DFT results

Within r2SCAN+rVV10, Sn2BiTaO6 (Pmm2, orthorhombic) is found to have a formation energy of -1.79 eV/atom. Within GGA-PBEsol, Fe3Co2Ni (P-3m1, trigonal) (biaxial ε∥ = +2.25%, (0001) plane) (remark: doubtful) is found to have an energy relative to the unstrained cell of 13.67 meV/atom. Within PET-MAD-S 1.6 (machine-learned potential), InAlAsP (Pmm2, orthorhombic) (biaxial ε∥ = -1%, (001) plane) is found to have a volume of 24.0 Å³/atom. Within PBE+D3(BJ), ZrVS2Se2 (Pm, monoclinic) (ε_[001] = +2%, uniaxial) is found to have a volume of 20.3 Å³/atom. WMo2 (P-3m1, trigonal) was studied in r²SCAN, where its density of states within about 0.2 eV of the Fermi level equals 0.502 states/eV per atom and its mean Fermi velocity equals 8.013 10⁵ m/s. Within PET-OMat-S (machine-learned potential), Hf2Nb2CrN5 (I4/mmm, tetragonal) (biaxial ε∥ = +2.4%, (001) plane) is found to have a volume of 11.3 Å³/atom. Within GGA-PBEsol, a two-dimensional (2D) nanosheet of Bi2SeTe2 is found to have a lowest optical phonon at the zone centre (negative if imaginary) of 38.85 cm⁻¹. Within r²SCAN, YGa2AlO6 (R3, rhombohedral) is found to have a calculated smallest direct gap of 4.154 eV. Within GGA-PBEsol, LaIrSi3 (I4mm, tetragonal) is found to have a lowest optical phonon at the zone centre (negative if imaginary) of 115.7 cm⁻¹. Within GGA-PBEsol, LaAlH6 (R-3m, rhombohedral) (biaxial ε∥ = +1%, (0001) plane) is found to have a lowest optical phonon at the zone centre (negative if imaginary) of -198.6 cm⁻¹. PbSnBi2 (R3m, rhombohedral) was studied in r²SCAN, where its density of states within about 0.2 eV of the Fermi level equals 0.499 states/eV per atom and its mean Fermi velocity equals 10.59 10⁵ m/s. InAlO3 (Imma, orthorhombic) was studied in r²SCAN, where its hole mass (harmonic mean over directions) equals 1.516 m_e. Within LDA, a sheet of GaSe (+0.5% uniaxial strain along a shortest lattice vector) (remark: without LO-TO splitting) is found to have a highest zone-center phonon frequency of 315 cm-1. Si6O (P-31c) was studied in GGA-PBE, where its formation energy equals 0.27 eV/atom. ordered AlP0.5As0.5 (R3m, rhombohedral) (ε_[0001] = +3%, uniaxial) was studied in GGA-PBE, where its volume equals 22.6 Å³/atom. Within GGA-PBEsol, ordered Sc0.5In0.5N (R-3m, rhombohedral) is found to have a static dielectric constant of 42.7. Within PET-OMat-S (machine-learned potential), TaNb2W3 (C2/m, monoclinic) is found to have a shear modulus (Hill average) of 66.70 GPa, a Young's modulus (Hill average) of 182.3 GPa, a highest zone-centre vibration of the computed cell of 230.7 cm⁻¹, an energy relative to the Amm2 order of -0.106 meV/atom, a Poisson's ratio (Hill average) of 0.366 and a longitudinal speed of sound in a polycrystal of 4.616 km/s. Within MACE-MPA-0 (machine-learned potential), a two-dimensional (2D) nanosheet of MoSeTe (remark: without LO-TO splitting) is found to have a highest zone-center phonon frequency of 304 cm-1. GeSi2O6 (C2, monoclinic) was studied in GGA-PBE (remark: doubtful), where its hole mass (harmonic mean over directions) equals 3.420 m_e. Within MACE-MPA-0 (machine-learned potential), NdSe (Fm-3m, cubic) (keeping the NdTe lattice) is found to have a longitudinal speed of sound in a polycrystal of 2.921 km/s, a transverse speed of sound in a polycrystal of 1.655 km/s and an elastic Debye temperature of 172.3 K. HfZrTiN3 (P3m1, trigonal) was studied in SevenNet-l3i5 (machine-learned potential), where its bulk modulus equals 255 GPa. Sr2ZrTiO6 (P4mm, tetragonal) was studied in HSE, where its calculated smallest direct gap equals 3.812 eV. AgCuS (Cmcm, orthorhombic) was studied in MS2, where its volume equals 17.7 Å³/atom. In the lab, it shows a volume of 18.00 Å³/atom (diffraction). Within mBJ, GaAlO3 (R3c, rhombohedral) is found to have a calculated band gap of 5.88 eV. Experimentally, GaAlO3 (alloy, R-3c) has a band gap of 6.45 eV (film, XPS energy-loss onset). YSc3InN5 (R3m, rhombohedral) was studied in r2SCAN+rVV10, where its calculated band gap equals 0.86 eV. Cs2GeSnBr2Cl4 (I4/mmm, tetragonal) was studied in HSE06@PBE, where its calculated smallest direct gap equals 1.066 eV. WC-type CrC (P-6m2) (-3% biaxial strain in the (0001) plane) was studied in GGA-PBEsol (remark: without LO-TO splitting), where its highest zone-center phonon frequency equals 650 cm-1. Within LDA, WSiGe (P3_212, trigonal) (+1.5% strain along [0001], no Poisson relaxation) is found to have a calculated band gap of 0.00 eV. Within r²SCAN, TaSi4C5 (Imm2, orthorhombic) is found to have a density of states within about 0.2 eV of the Fermi level of 0.179 states/eV per atom. cubic HfO2 (at 6 GPa) was studied in GGA-PBEsol, where its volume equals 10.5 Å³/atom. When HfO2 (Fm-3m) at ambient pressure is measured, the volume is 11.15 Å³/atom (diffraction). Within GGA-PBE, Ge3N4 (P31c) (+2% uniaxial strain along [0001]) is found to have a volume of 12.9 Å³/atom. Within GGA-PBE, CoPtNi2Si4 (Pm, monoclinic) (biaxial ε∥ = +2%, (010) plane) is found to have a longest distance from Co to its first shell of neighbours of 2.844 Å and a strain normal to the (010) plane of -2.852 %.